DFT results

the (110) thortveitite-type Sc2Si2O7 surface (film 5.0 angstroms in thickness) was studied in rigid-ion Morse (force field), where its surface energy σ equals 1.20 J m-2.

Within r2SCAN, Sc8InGaAl2N12 in P-1 is found to have a computed largest energy gap near the Fermi level of 1.156 eV and a computed HOMO-LUMO energy gap ΔEHL of 1.156 eV.

The V_Ta[0] defect (6-fold site) in Zr3Ta3Al2C4 in P-3m1 (36-atom supercell, elemental reference states) was studied in r2SCAN, where its defect formation enthalpy ΔHf equals 7.10 eV.

Within PBEsol, the S_Se[0] defect (site 1 of 3) in ordered MoS0.5Se1.5 in P3m1 (24-atom supercell, elemental reference states) (remark: doubtful: it includes the strain energy of another functional's geometry) is found to have a defect formation enthalpy ΔHf of -0.43 eV.

Within revPBE, Mo in Im-3m is found to have an electronic density of states near the Fermi level (within about 0.2 eV) of 0.623 states/eV per atom and an average electron speed at the Fermi level of 7.863 10⁵ m/s.

The C_N defect (next to 2 In and 4 Sc) in ordered Sc0.5In0.5N in C2/m (on 1 of 16 sublattice sites) was studied in r2SCAN+D3(BJ)-ATM (remark: doubtful), where its total spin magnetic moment of the cell equals 1 μB.

ordered Mg0.5Zn0.5F2 in Cmmm was studied in SevenNet-l3i5 (machine-learned potential), where its bulk modulus B equals 94 GPa.

Within PBE, Ge3Si in P3m1 is found to have a cell volume per atom of 23.0 Å3/atom.

Experiment gives undoped Li3N (P6/mmm) a band gap of 2.2 eV (300 K). Within LDA, the C_N defect in α-Li3N (doped at 1 in 8, biaxially strained by +1% in the (0001) plane) is found to have a computed largest energy gap near the Fermi level of 0.594 eV and a computed HOMO-LUMO energy gap ΔEHL of 0.000 eV.

the (0001) 4H-Ge surface (19.7 Å layer with hydrogen surface passivation) was studied in PBEsol, where its E_vac − E_CBM equals 4.18 eV.

Within PBEsol, the (010) surface of ZrTiSiGe in P21/m (7.4 Å film) is found to have a surface energy σ of 1.89 J m-2.

Within PBE, the V_N[0] defect (next to 5 Hf and 1 Ti) in Hf2TiN3 in I4/mmm (30-site supercell) is found to have an electronic density of states near the Fermi level (within about 0.4 eV) of 0.374 states/eV per atom.

MoSSe in P-3m1 was studied in MACE-MPA-0+D3(BJ) (machine-learned potential), where its E_f equals -0.83 eV/atom.

When unstrained SrAuSi3 (I4mm) is measured, a = 4.409, c = 9.947 Å. Within PBEsol, SrAuSi3 in I4mm (under +0.75% of biaxial strain in the (001) plane (on the ordered crystal's own axes)) is found to have an a-axis lattice constant of 4.413 Å and a lattice parameter c of 9.830 Å.

Within PBEsol, ordered Zr0.5Ti0.5O2 in I4_1/a is found to have a cell volume per atom of 10.6 Å3/atom.

A sheet of 4H-SnS2 in P63mc (2 layers) was studied in PBEsol+D3, where its cleavage energy equals 0.43 J m-2.

Within PBE, the Ge_P defect in ordered AlP0.25As0.25Sb0.5 in R3m (on 1 of 4 sublattice sites) is found to have an a-axis lattice constant of 4.183 Å, a lattice parameter c of 41.55 Å, a mean dopant-site bond length (CN = 4) of 2.486 Å and a per-atom volume change ΔV/V0 of 0.673 %.

A two-dimensional structure of In3Ga3S2Se4 in Cm (1-layer) was studied in PBE+D3(BJ), where its cleavage energy equals 0.30 J m-2.

The S_N defect in rock-salt TiN in Fm-3m (on 1 of 16 sublattice sites) was studied in SCAN (remark: doubtful: it includes the strain energy of another functional's geometry), where its energy of substitution equals 3.16 eV.

Within r2SCAN, Ba2LaTaO6 in C2/m (remark: doubtful: it includes the strain energy of another functional's geometry) is found to have an E_f of -3.37 eV/atom.

Within mBJ, the Zn_In defect (next to 1 As and 3 P) in ordered InP0.5As0.5 in R3m (on 1 of 14 sublattice sites) is found to have a computed largest energy gap near the Fermi level of 0.877 eV and a computed HOMO-LUMO energy gap ΔEHL of 0.000 eV.

Within PET-OMat-S+D3(BJ) (machine-learned potential), ordered Cs1.5K0.5Ag2TiTe4 in Amm2 is found to have a polycrystalline shear wave velocity of 1.412 km/s and an elastic-constant Debye temperature TD of 145.2 K.

TiTaSi4 in Amm2 was studied in MACE-MPA-0 (machine-learned potential), where its cell volume per atom equals 14.5 Å3/atom.

the (100) ZrCuSiAs surface in P4/nmm (film 5.5 angstroms in thickness) was studied in PBEsol, where its E_vac − EF equals 4.62 eV.